Formula; Space group; System; Functional; Remark; Result; experiment
tetragonal ZrGeTe; P4/nmm; -; r2SCAN meta-GGA; -; mean atomic volume 24 A^3/atom; volume = 21.42 Å³/atom (diffraction)
monoclinic TiSnO4; Pc; -; r2SCAN+rVV10; -; "ω_max(Γ) without LO-TO splitting 808 cm⁻¹; Raman shift of the strongest line from 120 to 400 cm⁻¹ 276 cm⁻¹; absolute Raman efficiency of the dominant line in the 120–400 cm⁻¹ window 504.2 10⁻⁹ per cm and steradian; total Raman scattering efficiency in the 120–400 cm⁻¹ range (excluding LO modes) 2409.4 10⁻⁹ per cm and steradian; peak area of the strongest Raman mode in the 120–400 cm⁻¹ region normalized to the area of the entire spectrum 12 %"; -
Mg2IrH4; Imm2; -; r2SCAN meta-GGA; -; mean atomic volume 10 A^3/atom; -
RbBi3O4Cl2; P4/mmm; -; r2SCAN+rVV10; -; mean atomic volume 20 A^3/atom; -
tetragonal AgLuS2; I41md; -; r2SCAN meta-GGA; -; mean atomic volume 21 A^3/atom; -
orthorhombic Ca2MgN2; Cmc21; -; r2SCAN+rVV10; without LO-TO splitting; highest Γ-point phonon frequency 527 cm⁻¹; -
trigonal HgAsO3; P-31m; -; HSE06 hybrid DFT; without LO-TO splitting; highest Γ-point phonon frequency 762 cm⁻¹; -
orthorhombic PbBi2Ta2O9; Fmm2; -; r2SCAN meta-GGA; without LO-TO splitting; highest Γ-point phonon frequency 789 cm⁻¹; -
triclinic CsBiSbF7; P1; -; r2SCAN meta-GGA; -; net spin moment 0.0 μB/atom; -
BiTaO4; P2/c; temperature: 300; Boltzmann equation in PET-OMAD (on a structure that the potential relaxed and DFT didn't); -; phonon mean free path at which the normalized cumulative κL reaches 0.5 (BTE with an MLFF, T = 300 K) 6.1 nm; -
hexagonal ScTi2B6; P6/mmm; -; r2SCAN, at 300 K with vibrations; -; V(300 K) from r2SCAN with phonon contributions 9.09 A^3/atom; -
trigonal Ba3Ti3O6(BO3)2; P31m; -; r2SCAN meta-GGA; -; "hydrostatic piezoelectric charge coefficient 25.3 pC/N; lowest principal piezoelectric d coefficient (E ∥ polar axis) -11.0 pC/N; maximum shear piezoelectric coefficient 48.1 pC/N; largest squared coupling factor of the thickness-shear mode 28.5 %"; -